Computed values

[r²SCAN+rVV10] Dy2CdS4 (space group Fd-3m) (remark: without LO-TO splitting): top optical phonon = 344 cm-1
[r²SCAN] BaSF (space group C2/m) (remark: without LO-TO splitting): top optical phonon = 496 cm-1
[r²SCAN] potassium lithium aluminum phosphide K2LiAlP2 (space group Ibam) (remark: without LO-TO splitting): top optical phonon = 421 cm-1
[r²SCAN] pseudo-hollandite RbCr5Se8 (remark: without LO-TO splitting): top optical phonon = 295 cm-1
[r²SCAN] Ba3SrO4 (space group Pm-3m) (remark: has imaginary modes; without LO-TO splitting): top optical phonon = 234 cm-1
[r²SCAN] MgSi16O32 (space group P2/m) (remark: without LO-TO splitting): top optical phonon = 1257 cm-1
[r²SCAN] C54 titanium digermanide (space group Fddd) (remark: without LO-TO splitting): top optical phonon = 313 cm-1
[r²SCAN+U] BaMo2(P2O7)2 (space group C2/c) (remark: without LO-TO splitting): top optical phonon = 1235 cm-1
[r²SCAN] calcium copper oxide CaCuO2 (space group Cmmm) (remark: has imaginary modes; without LO-TO splitting): top optical phonon = 547 cm-1; vs observed: CaCuO2 (infinite-layer, P4/mmm): highest zone-centre phonon = 573 cm⁻¹ (film, 300 K, infrared reflectivity)
[r²SCAN] barium erbium ruthenium oxide Ba2ErRuO6 (space group Fm-3m) (remark: without LO-TO splitting): top optical phonon = 775 cm-1
[r²SCAN+U] potassium nickel fluoride K2Ni3F8 (space group C2/m) (remark: without LO-TO splitting): top optical phonon = 442 cm-1
[PBEsol+U] FePdTeO6 (space group P42nm) (remark: without LO-TO splitting): top optical phonon = 677 cm-1
[r²SCAN] BaSrGe (space group Pnma) (remark: without LO-TO splitting): top optical phonon = 141 cm-1
[r²SCAN+rVV10] ordered W0.5Mo0.5Te2 (space group P-6m2) (remark: without LO-TO splitting): top optical phonon = 292 cm-1
[r²SCAN] Sr3Au2 (space group R-3) (remark: without LO-TO splitting): top optical phonon = 132 cm-1
[r²SCAN] Ba2In2O5 (barium indate) (space group P4/mmm) (remark: without LO-TO splitting): top optical phonon = 712 cm-1